First-principles data

compound; symmetry; theory; volume [Å³/atom]; experiment
Co6BP; C2, #5; r2SCAN; 9.9; -
AcGaS3; C2/m; r2SCAN+rVV10; 24.4; -
CaAu2In2; P21/m, #11; r2SCAN; 23.5; -
LuRu2Si2; I4/mmm, #139; r2SCAN; 16.1; volume = 16.11 Å³/atom (diffraction)
Ag2CuPuCl8; P-1, #2; r2SCAN+U+rVV10; 23.9; -
MoPdAu; I4mm, #107; r2SCAN; 15.8; -
BiZnO2F; P21/m; r2SCAN+rVV10; 14.3; -
U2ZrS6; C2/m, #12; r2SCAN+rVV10; 25.8; -
K3CeTm3S8; R-3m, #166; r2SCAN+rVV10; 26.5; -
K2(HF)4(HF2)F; P21/c, #14; r2SCAN; 11.8; volume = 12.23 Å³/atom (diffraction)
C6H13NO3; P-1, #2; r2SCAN+rVV10; 7.9; volume = 8.51 Å³/atom (173 K, diffraction)
Rh7Bi; Fm-3m, #225; r2SCAN; 14.8; -
HgBe2In2Cl6; P-1, #2; r2SCAN+rVV10; 24.9; -
Y2IrSi3; P63/mmc, #194; r2SCAN; 19.1; -
Mo4GaSnC2; P-6m2; r2SCAN; 14.0; -
Y2CoZn2; C2/m, #12; r2SCAN; 20.3; -
Cu15Ti2V3S20; P-42m; r2SCAN; 19.8; -
Ag5SF2; Cm, #8; r2SCAN; 16.4; -
Rb2TlLaCl6; P21/c, #14; r2SCAN+rVV10; 33.9; -
CsBeF3; Pnma; r2SCAN; 18.3; volume = 18.54 Å³/atom (diffraction)
C12H14Br2CdN2; P21/c, #14; r2SCAN+rVV10; 10.7; -
Sc2Al3Ge; R-3m, #166; r2SCAN; 17.6; -
Rb2Cu2Cl5; Ima2, #46; r2SCAN+U+rVV10; 26.1; -
Fr5IrO6; C2/m, #12; r2SCAN; 23.5; -
Ca4Al6WO16; I-4, #82; r2SCAN; 15.0; Ca4Al6WO16 (I-43m): volume = 14.85 Å³/atom (diffraction)
Sc2ZrPd4Ge4; Immm, #71; r2SCAN; 17.0; -
La2Ni4Sn3Ge; P-4m2, #115; r2SCAN; 19.6; -
RbAu2SbSe4; I222, #23; r2SCAN+rVV10; 30.6; -
Cs2CaCdAs2; P-4m2, #115; r2SCAN+rVV10; 32.9; -
La3IrAl3Si2; P-62m, #189; r2SCAN; 22.1; -
SrSb2S4; Cmcm, #63; r2SCAN+rVV10; 24.5; -
BaGa2Sb2; R-3m, #166; r2SCAN+rVV10; 30.7; BaGa2Sb2 (Pnma): volume = 29.04 Å³/atom (293 K, diffraction)